- intermetallic BaAl2 (space group Fd-3m): WC (remark: doubtful) density of states within about 0.2 eV of the Fermi level 0.484 states/eV per atom
- intermetallic RhCo (space group R-3m): vdW-DF-cx density of states within about 0.2 eV of the Fermi level 1.601 states/eV per atom, mean Fermi velocity 3.514 10⁵ m/s, spin polarisation near the Fermi level -10.80 %, largest spin moment on one atom 1.636 μB
- Ti6AlSiC4 (space group P-6m2): GGA-PBE lattice constant a 3.077 Å, lattice constant c 18.18 Å, density 4.347 g/cm³, mean distance to the nearest neighbour 2.221 Å; vs measured: Ti3Si0.5Al0.5C2 (alloy, P63/mmc): density = 4.35 g/cm³ (polycrystal, 298 K)
- Sn2Mn4CN (space group P-3m1): GGA-PBEsol density of states within about 0.2 eV of the Fermi level 0.801 states/eV per atom, spin polarisation near the Fermi level -54.15 %, largest spin moment on one atom 1.767 μB
- Hf3Si3N8 (space group P-6): GGA-PBEsol volume 13.4 Å³/atom
- Al5InN6 (aluminum indium nitride) (space group P31m), under biaxial strain of +3% in the (0001) plane: GGA-PBE lowest optical phonon at the zone centre (negative if imaginary) 169.1 cm⁻¹
- Sn3Pb3Si2 (tin lead silicide) (space group Pmm2), P = 1 GPa: GGA-PBEsol calculated band gap 0.00 eV
- HfZrMo2Si2 (hafnium zirconium molybdenum silicide) (space group Pmc21), under biaxial strain of +0.8% in the (001) plane: r²SCAN density of states within about 0.4 eV of the Fermi level 0.429 states/eV per atom, energy relative to the unstrained cell 2.107 meV/atom, mean in-plane stress, positive in tension 2.619 GPa
- Sc2InAlN4 (scandium indium aluminum nitride) (space group R-3m), under biaxial strain of +1.2% in the (0001) plane: GGA-PBEsol volume 11.0 Å³/atom
- AuHO2, 2D form, uniaxial strain ε_xx = +0.75%, x ∥ shortest lattice vector: LDA (remark: doubtful) ionization energy 6.19 eV
- In2SeS (space group P-6m2): PBE+D3(BJ) (remark: without LO-TO splitting) top optical phonon 273 cm-1
- LaHf3Bi5 (space group P-62m): PET-OMat-S (machine-learned potential) lowest optical phonon at the zone centre (negative if imaginary) 12.21 cm⁻¹
- alpha-Zr, +1% strain applied along the [0001] axis: GGA-PBE mean transverse strain -0.327 %
- Sn3TiHfS5Se5 (space group P3m1), under biaxial strain of -0.75% in the (0001) plane: PBE+D3(BJ) energy relative to the unstrained cell 1.233 meV/atom, mean in-plane stress, positive in tension -1.092 GPa
- RbH8ScN4 (space group P4/n), on the lattice of RbH8AlN4: GGA-PBE hole mass (harmonic mean over directions) 3.760 m_e
- Ir9Ni3C5 (iridium nickel carbide) (space group P-62m): GGA-PBE lattice constant a 9.009 Å, lattice constant c 2.802 Å
- intermetallic Ti2NiCu (space group P21/m): EAM (force field) bulk modulus 114 GPa
- intermetallic Hf2Au (space group I4/mmm), under biaxial strain of -1.5% in the (001) plane: PET-MAD-S 1.6 (machine-learned potential) energy relative to the unstrained cell 2.474 meV/atom, mean in-plane stress, positive in tension -1.411 GPa
- AlNbO4 (aluminum niobium oxide) (space group Pmma): MACE-MPA-0 (machine-learned potential) shear modulus (Hill average) 25.73 GPa, Young's modulus (Hill average) 65.22 GPa, Poisson's ratio (Hill average) 0.267, longitudinal speed of sound in a polycrystal 4.650 km/s, transverse speed of sound in a polycrystal 2.620 km/s, elastic Debye temperature 363.8 K
- Al2GeSiO7 (space group Cm): SevenNet-0+D3(BJ) (machine-learned potential) lowest optical phonon at the zone centre (negative if imaginary) -37.59 cm⁻¹
- BaSrZr2O6 (barium strontium zirconium oxide) (space group P4/mmm): GGA-PBE energy of formation -3.28 eV/atom
- MgGeO2 (space group Cmc21): GGA-PBE calculated band gap 1.82 eV
- Au3CsAsCl (space group P3m1): GGA-PBE elastic constant C44 -1.15 GPa
- In2PAs (space group P-4m2): GGA-PBEsol shear modulus (Hill average) 28.69 GPa, Young's modulus (Hill average) 74.16 GPa, elastic constant C11 104.3 GPa, elastic constant C12 28.41 GPa, elastic constant C13 46.83 GPa, elastic constant C33 83.93 GPa
- Mo4S5Se3 (space group Pm), under biaxial strain of -2.4% in the (001) plane: HSE06@PBE calculated band gap 1.29 eV
- Hf3Zr2N5 (space group I4/mmm): GGA-PBEsol energy of formation -1.97 eV/atom
- VS2 (vanadium sulfide), 2D form, +3% equibiaxial in-plane strain: GGA-PBE lowest optical phonon at the zone centre (negative if imaginary) 182.0 cm⁻¹
- Sc5GaN6 (space group C2/m): GGA-PBEsol lowest optical phonon at the zone centre (negative if imaginary) 97.74 cm⁻¹
- hcp Mg (space group P63/mmc), under biaxial strain of +1.5% in the (10-10) plane: MEAM (force field) energy relative to the unstrained cell 2.182 meV/atom, mean in-plane stress, positive in tension 0.982 GPa
- Hf2ZrTiSi4 (hafnium zirconium titanium silicide) (space group Pm), under biaxial strain of +0.8% in the (010) plane: GGA-PBE volume 17.0 Å³/atom
- SiGe9 (space group Imm2): GGA-PBEsol energy of formation 0.01 eV/atom
- delta3-MoN, under biaxial strain of +0.75% in the (0001) plane: LDA lattice constant a 5.695 Å, lattice constant c 5.563 Å, density 9.349 g/cm³, mean distance to the nearest neighbour 2.124 Å, shortest distance from N to its first shell of neighbours 2.111 Å, longest distance from N to its first shell of neighbours 2.194 Å; vs measured: unstrained MoN (hexagonal delta, P63mc): a = 5.742, c = 5.619 Å (powder XRD); unstrained MoN (hexagonal): density = 9.2 g/cm³ (298 K)